First-principles data

Cd3ZnSe4 in Pmm2 by r2SCAN => calculated width of the largest electronic gap close to EF 1.142 eV, calculated E_LUMO − E_HOMO 1.142 eV
Sr2TeH2 in C2/m by PBEsol (remark: doubtful: it relaxed to a cell whose proportions differ from the given one's by over 8%) => mean atomic volume 22 Å³ per atom
Cr2B (dichromium boride) in I4/mcm by HSE06 (remark: doubtful: it includes the strain energy of another functional's geometry) => ΔHf 0.3 eV/atom
RhCo3 in Pm-3m by LDA => density of states within about 0.4 eV of the Fermi energy 1.587 states/eV per atom, spin polarization near EF -18.33 %, maximum local spin moment 1.513 μ_B
(100)-oriented Mn3P surface in I-4, 8.8 Å film by HSE06 => density of states within about 0.2 eV of the Fermi energy 0.298 states/eV per atom, spin polarization near EF -20.08 %, maximum local spin moment 3.981 μ_B
Sc3NiZn2 in Cmmm by N12 (remark: doubtful: it includes the strain energy of another functional's geometry) => ΔHf -0.4 eV/atom
TaMoN in P4/nmm, point defect As_N, 12.5% As by r2SCAN => density of states within about 0.4 eV of the Fermi energy 0.249 states/eV per atom
BaLa2Co in R3m by r2SCAN => density of states within about 0.2 eV of the Fermi energy 0.928 states/eV per atom, average electron speed at the Fermi level 2.987 10⁵ m/s, G_VRH 4.98 GPa, aggregate Young's modulus Y (VRH) 13.82 GPa, elastic tensor component C11 32.85 GPa, elastic tensor component C12 26.03 GPa
TiTaGe in I4/mmm, (001) surface, 7.1 Å film by HSE06 => calculated Eg 0.0 eV
Cs2S in Pnma by HSE06 => mean atomic volume 41 Å³ per atom; vs expt.: volume = 39.93 Å³/atom (diffraction)
Sc2Bi2Sb2Te9 in Cm by HSE03 (remark: doubtful: differences from other cells or methods may come from unequal k-meshes, smearings or other settings) => conduction-band effective mass 0.78 m0
Tm2Si2O7 in C2/m, (110) surface, 5.3 Å film by r2SCAN (remark: not the ground state) => valence band maximum below the vacuum level 6.4 eV
YCuBi2 in P4/nmm, (100) surface, 9.0 Å film by r2SCAN => surface energy 0.7 J m⁻²
RuRh2Al3 in P4/mmm, point defect Zn_Al (8-fold site), 1 in 12 by PBEsol => substitutional energy 1.3 eV
Rb6HgS4 in P63mc, Tl substituting for Hg, 1 in 4 by vdW-DF-C09 (remark: doubtful: the moment doesn't fit the electron count, so bands are partly filled on this k-mesh) => net μ_spin per cell 0.778 μ_B, maximum local spin moment 0.147 μ_B
HfTa5C5 in C2/m, point defect V_Ta[0] (site 1 of 3), 33-atom cell by r2SCAN => average outward displacement of the defect's nearest neighbors 0.058 Å, largest displacement magnitude among host-lattice atoms 0.077 Å
Y2SeSTe in Imm2 by LAK (remark: doubtful: it includes the strain energy of another functional's geometry) => formation energy referenced to the Immm phases of Y2Se2Te and Y2S2Te 13.30 meV/atom
FeIr2Pd in R3m, (11-20) surface, 4.0 Å film by HISS => density of states within about 0.2 eV of the Fermi energy 0.312 states/eV per atom, spin polarization near EF 33.91 %, maximum local spin moment 3.580 μ_B
Y5AgZn2 in Fmmm, point defect Zn_Ag[0], 32-atom cell, from the pure elements by LDA (remark: doubtful: it includes the strain energy of another functional's geometry) => ΔEf 0.1 eV
(10-10)-oriented Ta2VFe3 surface in P63/mmc, 8.4 Å film by PBEsol => density of states within about 0.2 eV of the Fermi energy 1.394 states/eV per atom, spin polarization near EF -13.91 %, maximum local spin moment 1.906 μ_B
MgV2O4 in I41/amd by HSE06 (remark: not the ground state) => maximum local spin moment 1.677 μ_B; vs expt.: ordered moment = 0.7 μB (for V, neutron diffraction)
(100)-oriented AuCu2Zn surface in I-4m2, 9.4 Å film by HSEsol => E_vac − EF 4.5 eV
(110)-oriented CaNbO4 surface in P-1, 3.7 Å film by HSE06 => valence band maximum below the vacuum level 7.1 eV
LaNiSiN in P4/nmm, (100) surface, 5.7 Å film by PBEsol => surface energy 1.7 J m⁻²
W5MoN6 in P3m1, point defect V_W[0] (site 5 of 5), 48-atom cell by HSE06 => density of states within about 0.4 eV of the Fermi energy 0.484 states/eV per atom
PuOsB4 in Cmmm, point defect Ru_Os, 1 in 4 by PBEsol (remark: not the ground state) => substitutional energy -0.3 eV
(0001)-oriented CrCo3 surface in P63/mmc, 7.8 Å film by PBEsol (remark: doubtful) => E_vac − EF 5.2 eV
RbMgIrCl6 in P312, neutral H interstitial, 27-atom cell by optPBE-vdW => net μ_spin per cell 1 μ_B, maximum local spin moment 0.541 μ_B
TiPt2S2Se4 in P-3m1, point defect V_Se[0] (site 2 of 2), 36-atom cell by r²SCAN+D3(BJ) => average outward displacement of the defect's nearest neighbors 0.018 Å, largest displacement magnitude among host-lattice atoms 0.062 Å
SrMgAg in P4/nmm by PET-OMat-S (machine-learned potential) => ΔHf -0.3 eV/atom
alpha-sodium metavanadate, point defect F_O (2-fold site), 1 in 24 by PBEsol => net μ_spin per cell 1 μ_B, maximum local spin moment 0.336 μ_B
BaMgAg in Pnma by MACE-MPA-0 (machine-learned potential) => G_VRH 9.53 GPa, aggregate Young's modulus Y (VRH) 24.54 GPa, polycrystalline Poisson's ratio ν (Hill average) 0.287, polycrystalline longitudinal elastic wave velocity vl 2.574 km/s, shear sound speed (polycrystalline) 1.407 km/s, Debye temperature (elastic) 148.7 K